Within DFT-PBEsol, Na3SbO4 (P-43n) (+1% biaxial strain in the (111) plane) is found to have a volume of 15.2 Å³ per atom. When unstrained Na3SbO4 (P2/c) is measured, the volume is 12.21 Å³/atom (diffraction).